First-principles data

Compound	Symmetry	experiment	Theory	Remark	Result
Li4Co3Ti3Sb2O16	No. 8	-	r2SCAN+U+rVV10	-	largest atomic moment 2.59 μB; magnetisation 0.00 T; lead of parallel spins over the best other order -7 meV per magnetic atom
Zr2Co6C	No. 225	-	r²SCAN	-	largest atomic moment 0.51 μB; magnetisation 0.22 T; size of the spin polarisation at Fermi level 80 %; lead of parallel spins over the best other order 7 meV per magnetic atom
Fe5Ni2	No. 139	-	r²SCAN	-	largest atomic moment 2.90 μB; magnetisation 2.21 T; size of the spin polarisation at Fermi level 57 %; lead of parallel spins over the best other order 35 meV per magnetic atom
Y6Te2S	P21/c	-	r²SCAN	-	largest atomic moment 0.14 μB; magnetisation 0.00 T; size of the spin polarisation at Fermi level 0.00 %; lead of parallel spins over the best other order -7 meV per magnetic atom
Na2VO3	No. 15	-	r²SCAN	the magnetic order is undecided	largest atomic moment 0.81 μB; magnetisation 0.18 T; lead of parallel spins over the best other order 0.0 meV per magnetic atom
BaLaBi	No. 139	-	r2SCAN+rVV10	the magnetic order is undecided	largest atomic moment 0.41 μB; magnetisation 0.08 T; size of the spin polarisation at Fermi level 45 %; lead of parallel spins over the best other order 2 meV per magnetic atom
pseudobrookite cobalt dititanate	-	-	GGA-PBEsol	-	largest atomic moment 2.30 μB; magnetisation 0.00 T; lead of parallel spins over the best other order -52 meV per magnetic atom
α-Sr2CrO4	No. 139	-	r²SCAN	-	largest atomic moment 1.58 μB; magnetisation 0.00 T; size of the spin polarisation at Fermi level 0.00 %; lead of parallel spins over the best other order -13 meV per magnetic atom
Ag2NiF6	P21/c	-	r²SCAN	-	largest atomic moment 1.39 μB; magnetisation 0.00 T; lead of parallel spins over the best other order -64 meV per magnetic atom
TbMn6Ge6	No. 191	ordered moment = 8.43 μB (for Tb, 2 K, neutron diffraction)	r²SCAN	4f moments left out	largest atomic moment 2.46 μB; magnetisation 0.00 T; size of the spin polarisation at Fermi level 0.00 %; lead of parallel spins over the best other order -18 meV per magnetic atom
V12AuGa3	No. 47	-	r²SCAN	-	largest atomic moment 1.11 μB; magnetisation 0.00 T; size of the spin polarisation at Fermi level 0.00 %; lead of parallel spins over the best other order -28 meV per magnetic atom
AgFe2V3O12	No. 2	-	r2SCAN+U	-	largest atomic moment 3.94 μB; magnetisation 0.00 T; lead of parallel spins over the best other order -10 meV per magnetic atom
MgTi2O4	No. 88	-	r2SCAN+U	-	largest atomic moment 0.66 μB; magnetisation 0.00 T; lead of parallel spins over the best other order -10 meV per magnetic atom
CuNbO3F	P-1	-	r2SCAN+U+rVV10	-	largest atomic moment 0.73 μB; magnetisation 0.00 T; lead of parallel spins over the best other order -2 meV per magnetic atom
NbCoB2	No. 62	-	r²SCAN	-	largest atomic moment 1.12 μB; magnetisation 0.00 T; size of the spin polarisation at Fermi level 0.00 %; lead of parallel spins over the best other order -18 meV per magnetic atom
Ti6TlBi	No. 38	-	r²SCAN	-	largest atomic moment 1.12 μB; magnetisation 0.00 T; size of the spin polarisation at Fermi level 0.00 %; lead of parallel spins over the best other order -53 meV per magnetic atom
TlMnF3	Pm-3m	ordered moment = 4.9 μB (cubic perovskite, for Mn, 4.2 K, neutron diffraction)	r²SCAN	-	largest atomic moment 4.22 μB; magnetisation 0.00 T; lead of parallel spins over the best other order -41 meV per magnetic atom
Tb5Ru2O12	C2/m	-	r²SCAN	4f moments left out	largest atomic moment 1.34 μB; magnetisation 0.00 T; lead of parallel spins over the best other order -14 meV per magnetic atom
SrCrReO6	No. 149	-	r²SCAN	-	largest atomic moment 2.31 μB; magnetisation 0.00 T; lead of parallel spins over the best other order -1 meV per magnetic atom
Ca2Ni5Cu12	No. 166	-	r²SCAN	-	largest atomic moment 0.36 μB; magnetisation 0.04 T; size of the spin polarisation at Fermi level 4 %; lead of parallel spins over the best other order 7 meV per magnetic atom
Sr5Cr5O14	Cm	-	r2SCAN+U	-	largest atomic moment 2.29 μB; magnetisation 0.00 T; size of the spin polarisation at Fermi level 99 %; lead of parallel spins over the best other order -65 meV per magnetic atom
Mg2Ru3O8	No. 12	-	r2SCAN+U	the magnetic order is undecided	largest atomic moment 1.20 μB; magnetisation 0.16 T; lead of parallel spins over the best other order -22 meV per magnetic atom
CePtGa4	Cmcm	-	r²SCAN	the magnetic order is undecided	largest atomic moment 0.90 μB; magnetisation 0.00 T; size of the spin polarisation at Fermi level 0.00 %; lead of parallel spins over the best other order 0.0 meV per magnetic atom
V3Al2B2	No. 65	-	r²SCAN	-	largest atomic moment 2.19 μB; magnetisation 0.00 T; size of the spin polarisation at Fermi level 0.00 %; lead of parallel spins over the best other order -104 meV per magnetic atom
Pr2MgFeO6	No. 12	-	r²SCAN	4f moments left out	largest atomic moment 3.10 μB; magnetisation 0.00 T; lead of parallel spins over the best other order -12 meV per magnetic atom
TlCrSnS4	No. 6	-	r2SCAN+rVV10	-	largest atomic moment 2.75 μB; magnetisation 0.00 T; lead of parallel spins over the best other order -20 meV per magnetic atom
YFe8Al4	I4/mmm	-	r²SCAN	-	largest atomic moment 2.84 μB; magnetisation 1.21 T; size of the spin polarisation at Fermi level 27 %; lead of parallel spins over the best other order 85 meV per magnetic atom
Ni3Te2	P21/m	-	r2SCAN+rVV10	-	largest atomic moment 0.16 μB; magnetisation 0.04 T; size of the spin polarisation at Fermi level 24 %
Ni7Ir	No. 225	-	GGA-PBEsol	-	largest atomic moment 0.82 μB; magnetisation 0.56 T; size of the spin polarisation at Fermi level 53 %; lead of parallel spins over the best other order 18 meV per magnetic atom
Mn2TaSe6	C2/m	-	r²SCAN	-	largest atomic moment 3.63 μB; magnetisation 0.41 T; size of the spin polarisation at Fermi level 86 %; lead of parallel spins over the best other order 26 meV per magnetic atom
Zr3Ti2Si3	No. 193	-	r²SCAN	-	largest atomic moment 0.27 μB; magnetisation 0.00 T; size of the spin polarisation at Fermi level 0.00 %; lead of parallel spins over the best other order -5 meV per magnetic atom
Y2RuO6	No. 14	-	r²SCAN	-	largest atomic moment 1.01 μB; magnetisation 0.00 T; lead of parallel spins over the best other order -5 meV per magnetic atom